Simulation summary

compound	symmetry	case	method	remark	result	expt.
CaCd2O3	Cmmm, orthorhombic	-	HSE06 hybrid DFT	-	volume 15.2 Å³/atom	-
Nb3GaC2	P63/mmc, hexagonal	-	r2SCAN meta-GGA	-	density 7.724 g/cm³; mean distance to the nearest neighbour 2.299 Å; lattice constant a 3.126 Å; lattice constant c 18.92 Å; mean distance from the Nb site to its first shell of neighbours 2.209 Å	-
In5GaNAs5	Cm, monoclinic	at 4 GPa	LAK	-	calculated band gap 0.00 eV	-
MgBeHg2Te4	P3m1, trigonal	-	r2SCAN meta-GGA	-	lowest optical phonon at the zone centre (negative if imaginary) 16.61 cm⁻¹	-
LiErNiSn	F-43m, cubic	-	PET-OMat-S (machine-learned potential)	-	volume 17.2 Å³/atom	-
Ti2FeIr2PdZnGa	I212121	+2.4% uniaxial strain along [100]	HSE06 hybrid DFT	-	density of states within about 0.4 eV of the Fermi level 0.349 states/eV per atom; spin polarisation near the Fermi level 7.94 %; largest spin moment on one atom 2.702 μB	-
wurtzite magnesium oxide	P63mc, hexagonal	-	PET-OMat-S+D3(BJ) (machine-learned potential)	-	volume 11.9 Å³/atom	MgO (Fm-3m): volume = 9.31 Å³/atom (296 K, diffraction)
Sn2GeN	P63/mmc, hexagonal	-	MACE-MPA-0 (machine-learned potential)	-	elastic constant C44 18.17 GPa; Poisson's ratio (Hill average) 0.423; longitudinal speed of sound in a polycrystal 3.219 km/s; transverse speed of sound in a polycrystal 1.174 km/s; elastic Debye temperature 147.8 K	-
CaScCu2Ge2	P-3m1, trigonal	-	DFT-LDA	doubtful: it includes the strain energy of another functional's geometry	formation energy -0.61 eV/atom	-
Cs2CuCl3Br	I4mm, tetragonal	-	DFT (PBEsol)	-	bulk modulus 18 GPa	-
LiCu2TaSeS3	C2, monoclinic	-	sX-LDA	doubtful: it includes the strain energy of another functional's geometry	energy relative to the Cm order 1.094 meV/atom	-
CdIrSn2	Cmcm, orthorhombic	-	DFT (PBEsol)	-	density of states within about 0.2 eV of the Fermi level 0.344 states/eV per atom	-
Ca8Ni3Pt	Pm	-2.4% uniaxial strain along [001], other dimensions held	HSE06 hybrid DFT	-	density of states within about 0.4 eV of the Fermi level 0.466 states/eV per atom	-
manganese aluminum boride MAB phase	-	-	DFT-LDA	-	net magnetic moment 0.12 μB/atom	-
AsAlNSb	P3m1, trigonal	-	DFT (PBEsol)	-	density of states within about 0.2 eV of the Fermi level 0.287 states/eV per atom	-
Rh6PdCu	C2/m, monoclinic	-	HISS	-	density of states within about 0.4 eV of the Fermi level 0.777 states/eV per atom	-